W2ZnMgO8 in #3; DFT-PBEsol; volume per atom 11 Å³ per atom
GaAl2Zn3Pt6 in #65; vdW-DF; theoretical band-gap energy 0.0 eV
Al5RuCuCo2Pt in #8, under uniaxial strain of -1.5% in the [010] direction; DFT-PBEsol; mean density of states in a window of roughly ±0.2 eV centred on E_F 0.578 states/eV per atom; elastic strain energy 2.125 meV atom⁻¹; stress along the uniaxial loading direction (positive for tension) -3.164 GPa
Nb3HfBe8 in #69; DFT-HSE06; theoretical band-gap energy 0.0 eV
NiBiNO in P4/nmm, at 6 GPa; PET-OMat-S (machine-learned potential) (remark: doubtful: it relaxed to a cell whose proportions differ from the given one's by over 8%); volume per atom 14 Å³ per atom
ZnPt2Si in #11; MACE-MPA-0 (machine-learned potential); bulk elastic modulus 112 GPa
CeAs5 in P21/m; PET-OMat-S (machine-learned potential); volume per atom 23 Å³ per atom
spinel CdGa2O4 in Fd-3m, at 4 GPa; DFT-r2SCAN; theoretical E_g^dir 2.530 eV [measured: CdGa2O4 (Fd-3m) at ambient pressure: band gap 3.5 eV (powder, diffuse reflectance)]